compound & space group & system & method & remark & result & experimental value \\
\hline
Ti13Sc10N27 & Cm, No. 8 & - & r²SCAN & - & net spin moment 0.00 Bohr magnetons per atom & - \\
Ti2CaTe5 & Cm, No. 8 & - & r²SCAN & - & volume per atom 31.0 Å3/atom & - \\
Sc2Zn3N4 & P-3m1, No. 164 & - & r²SCAN & - & ρ 5.54 g/cm3; ΔE vs. competing phases 126 meV per atom; cohesive energy 4.37 eV/atom & - \\
SnIn2O5 & Cc, No. 9 & spin-restricted & r²SCAN & - & calculated electronic band gap 1.81 eV & - \\
PtBi2O6 & P21/c, No. 14 & - & r2SCAN+rVV10 & - & volume per atom 13.2 Å3/atom & - \\
AuZrMg2 & Pnma, No. 62 & - & r²SCAN & - & ρ 6.72 g/cm3; ΔE vs. competing phases 132 meV per atom; cohesive energy 3.42 eV/atom; DOS at the Fermi level 0.54 per eV per atom & - \\
Ni3Pd4Ga & Im-3m & double counting: fixed, bands: r2scan, kelvin: 600 & r2SCAN+DMFT at 600 K with a fixed double counting, paramagnetic & - & DMFT bandgap Eg in the PM phase 0.0 eV; largest long-lived local moment along one axis in paramagnetic DMFT 0.50 μB; largest DMFT instantaneous local moment m_inst along the spin quantisation axis 1.03 μB & - \\
InCu2LaO5 & P1, No. 1 & - & r²SCAN & - & net spin moment 0.00 Bohr magnetons per atom & - \\
MnN2 & Pa-3 & no spin & r²SCAN & - & ρ 5.68 g/cm3; cohesive energy 3.76 eV/atom; DOS at the Fermi level 2.014 per eV per atom & - \\
ZrAsF & P2, No. 3 & - & r2SCAN+rVV10 & - & net spin moment 0.00 Bohr magnetons per atom & - \\
Fe2ZnGeN4 & Pc, No. 7 & - & r²SCAN & - & formation enthalpy -0.23 eV/atom & - \\
InPd8Ni6 & Fmmm, No. 69 & - & r²SCAN & - & calculated electronic band gap 0.00 eV & - \\
(110) zinc blende manganese mononitride surface & - & spin-restricted & GGA-PBEsol & - & work function Φ 5.05 eV & - \\
GdIBr & P63mc, No. 186 & - & r2SCAN+rVV10 fit to orders, Monte Carlo & - & magnetic ordering temperature from energy mapping 313 K & - \\
monoclinic N2O4 & P21/c & - & rev-vdW-DF2 & - & ρ 1.91 g/cm3; ΔE vs. competing phases -92 meV per atom & N2O4 (solid, Im-3): density 1.979 g/cm³ (78 K) \\
Bi3GdO6 & Ia-3, No. 206 & - & r2SCAN+rVV10 & the magnetic order is undecided & net spin moment 0.70 Bohr magnetons per atom & - \\
Mg4Sc3Ti5S16 & R-3m & double counting: fixed, bands: r2scan, kelvin: 600 & r2SCAN+DMFT at 600 K with a fixed double counting, paramagnetic & - & DMFT bandgap Eg in the PM phase 0.0 eV; largest long-lived local moment along one axis in paramagnetic DMFT 0.66 μB; largest DMFT instantaneous local moment m_inst along the spin quantisation axis 1.53 μB & - \\
B2 PdCa & - & - & r²SCAN & - & net spin moment 0.00 Bohr magnetons per atom & - \\
Pd3CoSr4As4 & P63/mmc, No. 194 & double counting: fixed, bands: r2scan, kelvin: 600 & r2SCAN+DMFT at 600 K with a fixed double counting, paramagnetic & - & DMFT bandgap Eg in the PM phase 0.0 eV & - \\
Sr2SnWO6 & P-3 & - & r²SCAN & - & volume per atom 14.2 Å3/atom & - \\
In2Zr & I41/amd, No. 141 & - & derived from r2SCAN and from the RPA on formation and cohesion (on r2SCAN's orbitals) & - & unsigned error in the DFT E_form relative to RPA 0.03 eV/atom & - \\
MnBe4Al & P-6m2 & - & r²SCAN & - & ρ 3.45 g/cm3; ΔE vs. competing phases -16 meV per atom; DOS at the Fermi level 0.27 per eV per atom & - \\
BaInAlSi & P-1 & - & r²SCAN & - & formation enthalpy -0.43 eV/atom & - \\
(10-11) ZnGeN2H6S3 surface & R3, No. 146 & - & r²SCAN & perhaps lowered by a distortion & surface energy per unit area 0.28 J m⁻² & - \\
Pt2HfMgSb2 & P-4m2, No. 115 & - & r2SCAN+rVV10 & - & volume per atom 21.0 Å3/atom & - \\
PdScB & Pmmm, No. 47 & - & r²SCAN & - & ΔE vs. competing phases 90 meV per atom & - \\
Al6O8(O2) & P-1 & - & r²SCAN & - & formation enthalpy -3.00 eV/atom & - \\
Rh2GaFeO6 & P-6m2, No. 187 & - & r2SCAN+U & - & volume per atom 10.7 Å3/atom & - \\
CoPd5Si3 & Amm2 & - & r²SCAN & - & volume per atom 13.8 Å3/atom & - \\
Hf3Ni2Si3 & Cmcm & - & r²SCAN & - & volume per atom 15.1 Å3/atom & volume 15.35 Å³/atom (diffraction) \\
spinel CdCr2S4 & Fd-3m & (311) surface & r²SCAN & - & surface energy per unit area 0.93 J m⁻² & - \\
Ni2O3 & Fddd & - & r2SCAN+U & - & maximum on-site magnetic moment 1.63 μB; saturation magnetic polarisation Js 0.00 T; ferromagnetic stabilization energy relative to the lowest competing magnetic order -11 meV per magnetic atom & - \\